First-principles data

| Formula | Space group | System | experiment | Theory | Remark | Result |
|---|---|---|---|---|---|---|
| rutile SnO2 | P42/mnm | - | band gap = 3.6 eV (n-type) | DD-r²SCANH | - | calculated max. energy gap near EF 3.721 eV; calculated electronic gap between occupied and empty levels 3.721 eV |
| ZnSiO3 | #155 | neutral O vacancy (2-fold site), 40-atom cell | - | HSE06@PBE | - | calculated max. energy gap near EF 3.245 eV; calculated electronic gap between occupied and empty levels 3.245 eV |
| ordered Hf0.75Ti0.25S0.5Se1.5 | #12 | neutral Hf vacancy (next to 4 S and 2 Se), 36-atom cell | - | r²SCAN+rVV10 | - | calculated max. energy gap near EF 0.342 eV; calculated electronic gap between occupied and empty levels 0.000 eV |
| W2Mo3S9Se | - | neutral S vacancy (site 8 of 9) in a sheet, 30-atom cell | - | HISS | - | calculated max. energy gap near EF 1.550 eV; calculated electronic gap between occupied and empty levels 1.550 eV |
| B5N4P | Imm2 | O substituting for N (site 2 of 2), 1 in 20 | - | DFT (r2SCAN) | - | calculated max. energy gap near EF 0.557 eV; calculated electronic gap between occupied and empty levels 0.000 eV |
| Ga2S2Te | #109 | S-site Ge, 1 in 16 | - | PBE0 | - | calculated max. energy gap near EF 3.192 eV; calculated electronic gap between occupied and empty levels 3.192 eV |
| ordered Ga0.8Al0.2P0.8As0.2 | #82 | neutral F in an interstitial position, 30-atom cell | - | SCAN+rVV10 | - | calculated max. energy gap near EF 1.833 eV; calculated electronic gap between occupied and empty levels 0.000 eV |
| ordered CdIn0.5Al1.5O4 | #8 | Cd-site Au (site 2 of 2), 1 in 4 | - | hybrid DFT (HSE06) | - | calculated max. energy gap near EF 1.730 eV; calculated electronic gap between occupied and empty levels 1.730 eV; net spin magnetic moment per cell 1 μB; maximum local spin moment 0.324 μB |
| Bi4V2O11 | P-1 | - | - | r²SCAN+D3(BJ)-ATM | - | calculated max. energy gap near EF 2.704 eV; calculated electronic gap between occupied and empty levels 2.704 eV |
| MgSn2O3 | #59 | neutral Mg interstitial, 24-atom cell | - | rev-vdW-DF2 | - | calculated max. energy gap near EF 0.702 eV; calculated electronic gap between occupied and empty levels 0.702 eV |
| LaVO4 | P21/c | In substituting for V, 1 in 4 | undoped LaVO4 (monoclinic monazite, P21/c): band gap = 3.5 eV (powder) | hybrid DFT (HSE06) | - | calculated max. energy gap near EF 2.579 eV; calculated electronic gap between occupied and empty levels 2.579 eV; net spin magnetic moment per cell 2 μB; maximum local spin moment 0.919 μB |
| CaMg5Se6 | #12 | - | - | hybrid DFT (HSE06) | - | calculated max. energy gap near EF 3.025 eV; calculated electronic gap between occupied and empty levels 3.025 eV |
| RaBiO2I | C2/c | N substituting for O, 1 in 12 | - | DFT (r2SCAN) | doubtful | calculated max. energy gap near EF 2.012 eV |
| Sr3CaIrO6 | R-3c | Cl substituting for O, 1 in 24 | - | GW (G₀W₀@r²SCAN) | - | calculated max. energy gap near EF 2.161 eV |
| InN | #216 | In-site P, 1 in 16 | undoped InN (zincblende, F-43m): band gap = 0.61 eV (direct) | hybrid DFT (HSE06) | - | calculated max. energy gap near EF 0.347 eV; calculated electronic gap between occupied and empty levels 0.000 eV |
| Ca5MnP4 | #8 | neutral antisite Mn on the Ca sublattice (site 3 of 5), 30-atom cell | - | B1WC | not the ground state | calculated max. energy gap near EF 1.392 eV; calculated electronic gap between occupied and empty levels 1.392 eV; net spin magnetic moment per cell 20 μB; maximum local spin moment 4.443 μB |
| LiVN2 | #122 | vanadium-site Sn, 1 in 10 | - | hybrid DFT (HSE06) | doubtful: the k-mesh, or the interpolation on it, may be too coarse | calculated max. energy gap near EF 2.294 eV; calculated electronic gap between occupied and empty levels 0.111 eV |
| Ba2SrO3 | #71 | O-site Br (site 2 of 2), 16.7% Br | - | hybrid DFT (HSE06) | - | calculated max. energy gap near EF 3.669 eV; calculated electronic gap between occupied and empty levels 0.000 eV |
| Ca4IrO6 | R-3c | - | - | optB88-vdW | - | calculated max. energy gap near EF 2.530 eV; calculated electronic gap between occupied and empty levels 0.000 eV |
| monoclinic AlNbO4 | - | Nb-site Ir, 16.7% Ir | - | HISS | - | calculated max. energy gap near EF 3.065 eV; calculated electronic gap between occupied and empty levels 3.065 eV; net spin magnetic moment per cell 2 μB |
| Sc5GaN6 | #47 | neutral Sc vacancy (site 2 of 3), 48-atom cell | - | HISS | doubtful: the moment doesn't fit the electron count, so bands are partly filled on this k-mesh | calculated max. energy gap near EF 1.410 eV; calculated electronic gap between occupied and empty levels 0.000 eV; net spin magnetic moment per cell 1.75 μB; maximum local spin moment 0.368 μB |
| HfSnPt2S8 | #8 | Sn-site Bi, 1 in 4 | - | r²SCAN+D3(BJ) | - | calculated max. energy gap near EF 0.523 eV; calculated electronic gap between occupied and empty levels 0.257 eV |
| dittmarite-type KH2CoPO5 | - | neutral antisite P on the Co sublattice, 40-atom cell | - | GW (G₀W₀@r²SCAN) | doubtful | calculated max. energy gap near EF 1.526 eV |
| ordered In0.75Ga0.25Te0.25S0.75 | #6 | In-site Sn (next to 1 In and 3 S), 16.7% Sn | - | hybrid DFT (HSE06) | - | calculated max. energy gap near EF 0.578 eV; calculated electronic gap between occupied and empty levels 0.000 eV |